DFT results

At the HSE06 level, CsMg4N2As (P4/mmm) shows a calculated smallest direct gap of 1.154 eV and a median energy of the optical transitions of 5.284 eV.
According to PBE0-1/3, MgHg3S2Se2 (R3m) ((0001) biaxial strain, ε = +2%) has a calculated smallest direct gap of 1.615 eV.
At the PBE0 level, YCoZn4 (F-43m) shows a calculated smallest direct gap of 1.158 eV.
According to mBJ, SrBiO3 (C2/m) has a calculated smallest direct gap of 1.451 eV.
According to HSEsol, CaSnAs2O8 (C2/m) has a calculated smallest direct gap of 4.218 eV.
At the r2SCANh level, Cu2TiSe2Te (Imm2) shows a calculated smallest direct gap of 1.370 eV.
At the HSE06@PBE level, wurtzite MgSe (P63mc) shows a calculated smallest direct gap of 3.560 eV. Experimentally, MgSe (zinc blende, F-43m) has a band gap of 4.05 eV (300 K).
According to HSE06, Ga2AlN3 (P3m1) ((0001) biaxial strain, ε = -1%) has a calculated smallest direct gap of 3.863 eV, an energy relative to the unstrained cell of 3.269 meV/atom and a mean in-plane stress, positive in tension of -4.807 GPa. As measured, Ga2AlN3 (alloy, P63mc) has a band gap of 4.09 eV (film, photoluminescence peak).
At the r2SCANh level, Ag15P4S16Cl3 (I-43d) ((110) plane strained biaxially by +3%, remaining dimensions unchanged) shows a calculated smallest direct gap of 2.346 eV.
At the HSE06+D3(BJ) level, cinnabar (HgS) (P3221) shows a calculated smallest direct gap of 2.152 eV. In experiments on it, the band gap is 2.1 eV (red form).
According to HSE06+D3, delta-GaSe (P6_3mc) (+1.2% axial strain in the [1-100] direction) has a calculated smallest direct gap of 1.802 eV, an energy relative to the unstrained cell of 0.272 meV/atom and a uniaxial stress, positive in tension of 0.928 GPa. Measurements on GaSe (P63mc) find a band gap of 3.5 eV (film, 1 layer, 77 K, scanning tunnelling spectroscopy).
According to rSCAN, AgF2H (R-3m) has a calculated smallest direct gap of 1.907 eV.
According to MS-PBEl, HfTiS3Se (Cm) has a calculated smallest direct gap of 0.464 eV.
At the HSE06 level, MgNb2S4 (Pnnm) shows a calculated smallest direct gap of 1.418 eV.
According to mTASK, rhombohedral Bi2Se3 has a calculated smallest direct gap of 1.378 eV. In the lab, it shows a band gap of 0.28 eV (tetradymite type).
At the HSE06+D3(BJ) level, C10H8N2Se2 (P21/c) (on the lattice of C10H8N2S2) shows a calculated smallest direct gap of 3.497 eV.
At the HSEsol level, Sc2Te3 (Fddd) shows a calculated smallest direct gap of 0.336 eV.
At the HSE06 level, MgCd2ZnTe4 (R3m) ((0001) biaxial strain, ε = -2.25%) shows a calculated smallest direct gap of 1.741 eV.
According to RS-DDH, C6H9InF3NO (P21/c) has a calculated smallest direct gap of 6.681 eV.
At the LDA+U level, Ca2ZnS3 (P-3m1) shows a calculated smallest direct gap of 2.614 eV.
According to ωB97X, CaAgSb (Pnma) ((001) biaxial strain, ε = +0.5%) has a calculated smallest direct gap of 4.774 eV and a median energy of the optical transitions of 7.462 eV.
At the PBEsol level, Mg2Hg2SSe3 (P3m1) (with the lattice vectors of Mg2Cd2SSe3) (remark: doubtful: the gap is so narrow that the bands may be crossed or inverted) shows a calculated smallest direct gap of 0.100 eV.
At the DSH level, ZnSiPSb (Cc) shows a calculated smallest direct gap of 1.342 eV.
According to GW (G0W0 from PBEsol), ordered Ba0.25Sr0.75O2 (Pmm2) has a calculated smallest direct gap of 5.281 eV and a median energy of the optical transitions of 12.25 eV.